Simulation summary

At the r2SCAN level, ScMgMnCo<sub>3</sub> (R3m) shows an atomic volume of 14 A^3/atom.
At the r2SCAN level, LuSc2Hf6 (P63/mmc) shows an atomic volume of 23 A^3/atom.
According to PBE, Mg<sub>2</sub>NbN<sub>3</sub> (C2/m) has an atomic volume of 11 A^3/atom.
At the r2SCAN level, YPdC<sub>2</sub> (Amm2) (spin-restricted) shows an atomic volume of 14 A^3/atom.
According to r2SCAN, Li2CdGe (Pmmn) has an atomic volume of 17 A^3/atom.
According to r2SCAN, CoFeSe<sub>4</sub> (P2<sub>1</sub>/c) has an atomic volume of 17 A^3/atom.
At the r2SCAN level, KRuO2(OH) (I41/amd) shows an atomic volume of 12 A^3/atom.
At the r2SCAN level, copper germanium selenide (Pmm2) shows an atomic volume of 22 A^3/atom. Experiment gives Cu2GeSe3 (Cc) a volume of 21.48 Å³/atom (293 K, diffraction).